LaErS3 (Pnma): theory against experiment

Volume
- calculated, r2SCAN meta-GGA: 23.64 Å³/atom
- measured: 23.38 Å³/atom (193 K, diffraction)